DFT results

With GGA-PBE, we obtain for an isolated sheet of Ge6Pb2S3Se5 an ionization potential of 4.8 eV.

With GGA-PBE, we obtain for a (100)-oriented orthorhombic AlGaP2 surface (Pmn2_1, no. 31) (5.8 Å slab) an ionization potential of 5.6 eV.

With DFT-LDA, we obtain for a (100)-oriented orthorhombic Cd2Se4TeZn3 surface (Imm2, no. 44) (8.5 Å slab) an ionization potential of 5.6 eV.

With GGA-PBEsol, we obtain for a (11-20)-oriented trigonal InN2Sc surface (P3m1, no. 156) (5.3 Å slab) an ionization potential of 4.5 eV.

Calculations on the (010) surface of Al5PAs3Sb (Cm) (8.1 Å film) with DFT-LDA yield an ionization potential of 5.4 eV.

With r2SCAN+D3(BJ), we obtain for a (11-20)-oriented CuPt-ordered AsIn2Sb surface (6.7 Å slab) an ionization potential of 5.0 eV.

Calculations on an isolated sheet of Ga2InSSe2 with HSE06@PBE yield an ionization potential of 6.3 eV.

With GGA-PBE, we obtain for a sheet of In6Te3SeS2 (remark: doubtful) an ionization potential of 5.6 eV.

Calculations on the (010) surface of Cu2ClBr (Pmc21) (13.2 Å film) with GGA-PBEsol yield an ionization potential of 5.2 eV.

Calculations on an isolated sheet of rhombohedral Sb2SeTe2 (R3m, no. 160) (2-layer stack) with PBE+D3(BJ) (remark: doubtful) yield an ionization potential of 5.2 eV.

Calculations on a (100)-oriented orthorhombic SiSn surface (Pmma, no. 51) (10.5 Å film with H-terminated surfaces) with GGA-PBE yield an ionization potential of 4.5 eV.

Calculations on the (010) surface of monoclinic KO3Cl (P21/m) (11.2 Å film) with r2SCAN meta-GGA yield an ionization potential of 7.0 eV.

Calculations on an isolated sheet of tetragonal BiIO (P4/nmm, no. 129) (2-layer stack) with rev-vdW-DF2 yield an ionization potential of 6.5 eV.

With PBE+D3(BJ), we obtain for the (11-20) surface of CSi3 (P3m1) (6.8 Å film) an ionization potential of 4.7 eV.

With revPBE, we obtain for a (11-20)-oriented trigonal C3GeSi3Sn surface (P3m1, no. 156) (6.7 Å slab) an ionization potential of 4.4 eV.

With HSE06 hybrid DFT, we obtain for an isolated sheet of trigonal Se8Sn3Zr (P-3m1, no. 164) (layer number N = 1) an ionization potential of 6.5 eV.

With GGA-PBE, we obtain for the (010) surface of GeSiO4 (Pc) (7.1 Å film) an ionization potential of 8.0 eV.

Calculations on the (0001) surface plane of lonsdaleite (C) (P6_3/mmc, no. 194) (10.4 Å film with H-terminated surfaces) with LAK yield an ionization potential of 3.4 eV.

With r2SCAN meta-GGA, we obtain for the (10-10) surface of wurtzite CdS (P63mc) (10.9 Å film) an ionization potential of 6.2 eV. As measured, CdS (P63mc) has an ionisation energy of 7.26 eV (photoemission).

With GGA-PBE, we obtain for a (010)-oriented rhombohedral AlIn4P3Sb2 surface (R3m, no. 160) (8.6 Å slab) an ionization potential of 4.9 eV.

With r2SCAN+D3(BJ), we obtain for an isolated sheet of α-OSn (2-layer stack) an ionization potential of 4.7 eV. Experimentally, OSn (P4/nmm) has an ionisation energy of 4.65 eV (film, p-type, measured in air, photoelectron spectroscopy in air).

Calculations on a (100)-oriented tetragonal AgInTe2 surface (P-42_1m, no. 113) (14.7 Å slab) with GGA-PBEsol yield an ionization potential of 5.1 eV.

With DFT-LDA, we obtain for a sheet of BiSbSTe2 (C2/m) (1 layer) an ionization potential of 5.3 eV.

With DFT-LDA, we obtain for a (11-20)-oriented rhombohedral GaInMgO4 surface (R3m, no. 160) (6.8 Å slab) an ionization potential of 6.3 eV.